{"formula": "Hf1 Se3 Te3 Zr2", "sg": "#156", "case": "at 3 GPa", "xc": "HSE06+D3(BJ)", "electronic DOS in a window of about ±0.2 eV centered on the Fermi energy [states/eV per atom]": 0.190}
{"formula": "Cu4 Ni1 Ta1", "sg": "#216", "case": "in the unit cell of TaPtCu4", "xc": "r²SCAN", "electronic DOS in a window of about ±0.2 eV centered on the Fermi energy [states/eV per atom]": 0.615}
{"formula": "Cu1 Pd3", "sg": "#47", "xc": "optB88-vdW", "electronic DOS in a window of about ±0.2 eV centered on the Fermi energy [states/eV per atom]": 1.483, "Fermi velocity averaged over the Fermi surface [10⁵ m/s]": 2.247, "orientationally averaged unscreened plasma frequency [eV]": 5.048, "⟨ρλ⟩ (orientational average) [10⁻¹⁶ Ω m²]": 6.922}
{"formula": "SrYAu2Cu2", "sg": "P-3m1", "xc": "rSCAN", "electronic DOS in a window of about ±0.2 eV centered on the Fermi energy [states/eV per atom]": 0.571}
{"formula": "Al2 Ba1 Ge1 In1", "sg": "#44", "xc": "optB88-vdW", "electronic DOS in a window of about ±0.2 eV centered on the Fermi energy [states/eV per atom]": 0.362}
{"formula": "Mn3 Nb2 Si1", "sg": "#166", "xc": "GGA-PBEsol", "electronic DOS in a window of about ±0.2 eV centered on the Fermi energy [states/eV per atom]": 1.043, "spin polarization ratio near the Fermi energy [%]": 48.58, "maximum local spin moment [μB]": 0.988}
{"formula": "Au5 Ca1", "sg": "#216", "case": "in the unit cell of SrAu5", "xc": "LDA", "remark": "doubtful", "electronic DOS in a window of about ±0.2 eV centered on the Fermi energy [states/eV per atom]": 0.323}
{"formula": "Al4 Pt1 Sn1", "sg": "#123", "xc": "HSE", "electronic DOS in a window of about ±0.2 eV centered on the Fermi energy [states/eV per atom]": 0.201, "isotropic shear modulus μ (Hill approximation) [GPa]": 39.59, "modulus of elasticity (Hill average) [GPa]": 104.0, "second-order elastic constant C11 [GPa]": 172.9, "second-order elastic constant C12 [GPa]": 47.28, "second-order elastic constant C13 [GPa]": 64.31}
{"formula": "Mo1 Ta2 W4", "sg": "#166", "xc": "rev-vdW-DF2", "electronic DOS in a window of about ±0.2 eV centered on the Fermi energy [states/eV per atom]": 0.401}
{"formula": "Co1 Ni2", "sg": "#139", "case": "(001) plane strained biaxially by -1%", "xc": "r²SCAN", "electronic DOS in a window of about ±0.2 eV centered on the Fermi energy [states/eV per atom]": 0.809, "Fermi velocity averaged over the Fermi surface [10⁵ m/s]": 4.018, "spin polarization ratio near the Fermi energy [%]": -64.16, "maximum local spin moment [μB]": 1.973, "E_strain [meV/atom]": 2.146, "mean in-plane normal stress in the tension-positive convention [GPa]": -3.431}
{"formula": "La1 N2 Zr1", "sg": "#166", "case": "in the unit cell of YZrN2", "xc": "MS0", "electronic DOS in a window of about ±0.2 eV centered on the Fermi energy [states/eV per atom]": 0.221, "Fermi velocity averaged over the Fermi surface [10⁵ m/s]": 8.499}
{"formula": "Hf1 Ni1 Pt1 Zn1", "sg": "#216", "case": "biaxially strained by +2% in the (111) plane, cell otherwise fixed", "xc": "HSE", "electronic DOS in a window of about ±0.2 eV centered on the Fermi energy [states/eV per atom]": 0.459, "Fermi velocity averaged over the Fermi surface [10⁵ m/s]": 6.488, "E_strain [meV/atom]": 14.35, "mean in-plane normal stress in the tension-positive convention [GPa]": 7.070}
{"formula": "Al1 As2 B3 P2", "sg": "#156", "case": "biaxially strained by +2% in the (0001) plane, cell otherwise fixed", "xc": "GFN1-xTB (tight binding)", "electronic DOS in a window of about ±0.2 eV centered on the Fermi energy [states/eV per atom]": 0.020, "E_strain [meV/atom]": 9.993, "mean in-plane normal stress in the tension-positive convention [GPa]": 5.273}
{"formula": "Sc2Pd3In2", "sg": "R-3m", "xc": "optB88-vdW", "electronic DOS in a window of about ±0.2 eV centered on the Fermi energy [states/eV per atom]": 0.441}
{"formula": "Co8 Pd1", "sg": "#139", "xc": "optB88-vdW", "electronic DOS in a window of about ±0.2 eV centered on the Fermi energy [states/eV per atom]": 1.132, "spin polarization ratio near the Fermi energy [%]": -74.36, "maximum local spin moment [μB]": 1.676}
{"formula": "D03 Fe3Ga", "case": "+4.5% shear deformation between [001] and [110]", "xc": "GGA-PBEsol", "electronic DOS in a window of about ±0.2 eV centered on the Fermi energy [states/eV per atom]": 0.830, "Fermi velocity averaged over the Fermi surface [10⁵ m/s]": 2.488, "spin polarization ratio near the Fermi energy [%]": -38.96, "maximum local spin moment [μB]": 2.407, "E_strain [meV/atom]": 11.02, "τ [GPa]": 6.918, "measured": "unstrained Fe3Ga (Fm-3m): ordered moment 1.7 μB (for Fe)"}
{"formula": "cubic BaMoO3", "case": "(001) plane strained biaxially by +2.4%", "xc": "HSE", "electronic DOS in a window of about ±0.2 eV centered on the Fermi energy [states/eV per atom]": 0.334, "mean in-plane normal stress in the tension-positive convention [GPa]": 5.564}
{"formula": "Fe2 Rh1", "sg": "#227", "xc": "LDA", "electronic DOS in a window of about ±0.2 eV centered on the Fermi energy [states/eV per atom]": 1.527, "spin polarization ratio near the Fermi energy [%]": 51.92, "maximum local spin moment [μB]": 1.771}
{"formula": "Ca2Cu2In", "sg": "Immm", "xc": "HSE", "electronic DOS in a window of about ±0.2 eV centered on the Fermi energy [states/eV per atom]": 0.317}
{"formula": "Co2 N1", "sg": "#58", "xc": "LDA (VWN)", "electronic DOS in a window of about ±0.2 eV centered on the Fermi energy [states/eV per atom]": 0.882}
{"formula": "TaIrCoNi", "sg": "I-4m2", "xc": "HSE", "electronic DOS in a window of about ±0.2 eV centered on the Fermi energy [states/eV per atom]": 0.312, "spin polarization ratio near the Fermi energy [%]": -2.00, "maximum local spin moment [μB]": 1.994}
{"formula": "F5 Pd1 Rb2", "sg": "#123", "case": "(100) plane strained biaxially by +2.4%", "xc": "GGA-PBEsol", "electronic DOS in a window of about ±0.2 eV centered on the Fermi energy [states/eV per atom]": 0.072, "E_strain [meV/atom]": 5.096, "mean in-plane normal stress in the tension-positive convention [GPa]": 1.668}
{"formula": "Al1 Pd2", "sg": "#12", "xc": "GGA-PBEsol", "electronic DOS in a window of about ±0.2 eV centered on the Fermi energy [states/eV per atom]": 0.370}
{"formula": "Au1 Mg3 Pt2", "sg": "#123", "case": "(110) plane strained biaxially by +1.5%", "xc": "HSE", "electronic DOS in a window of about ±0.2 eV centered on the Fermi energy [states/eV per atom]": 0.211, "E_strain [meV/atom]": 3.399, "mean in-plane normal stress in the tension-positive convention [GPa]": 2.121}
{"formula": "SrNiGa3", "sg": "I4mm", "xc": "r²SCAN", "electronic DOS in a window of about ±0.2 eV centered on the Fermi energy [states/eV per atom]": 0.464, "orientationally averaged unscreened plasma frequency [eV]": 5.540, "free-carrier plasma energy in the ab plane [eV]": 5.731, "ħω_p,c [eV]": 5.139, "⟨ρλ⟩ (orientational average) [10⁻¹⁶ Ω m²]": 11.48, "resistivity–mean free path product in the basal plane [10⁻¹⁶ Ω m²]": 10.52}
{"formula": "NbTiMo4", "sg": "P3m1", "xc": "HISS", "remark": "doubtful: the average over energy may be far from the value at the Fermi level itself, and can even change the other way", "electronic DOS in a window of about ±0.2 eV centered on the Fermi energy [states/eV per atom]": 0.712}
{"formula": "C4 Si3 Ta1", "sg": "#156", "xc": "HSE", "electronic DOS in a window of about ±0.2 eV centered on the Fermi energy [states/eV per atom]": 0.251}
{"formula": "AgCu5", "sg": "P4/mmm", "case": "+1.5% uniaxial strain along [110], other dimensions held", "xc": "GGA-PBEsol", "electronic DOS in a window of about ±0.2 eV centered on the Fermi energy [states/eV per atom]": 0.304, "E_strain [meV/atom]": 1.835, "uniaxial tensile stress (negative in compression) [GPa]": 3.119}
{"formula": "Hf1 Ir1 Mo1 Zr1", "sg": "#216", "xc": "r2SCAN+rVV10", "electronic DOS in a window of about ±0.2 eV centered on the Fermi energy [states/eV per atom]": 0.812, "Fermi velocity averaged over the Fermi surface [10⁵ m/s]": 4.082}
{"formula": "Ba2CoAl", "sg": "R3m", "xc": "GGA-PBEsol", "electronic DOS in a window of about ±0.2 eV centered on the Fermi energy [states/eV per atom]": 1.100, "Fermi velocity averaged over the Fermi surface [10⁵ m/s]": 2.140, "isotropic shear modulus μ (Hill approximation) [GPa]": 3.53, "modulus of elasticity (Hill average) [GPa]": 9.92, "second-order elastic constant C11 [GPa]": 34.85, "second-order elastic constant C12 [GPa]": 29.35}
{"formula": "B6 Mo1 Sc2", "sg": "#191", "xc": "OFR2", "electronic DOS in a window of about ±0.2 eV centered on the Fermi energy [states/eV per atom]": 0.156}
{"formula": "Pt1 S1 Se3 Ti1", "sg": "#156", "xc": "r2SCAN+rVV10", "electronic DOS in a window of about ±0.2 eV centered on the Fermi energy [states/eV per atom]": 0.157}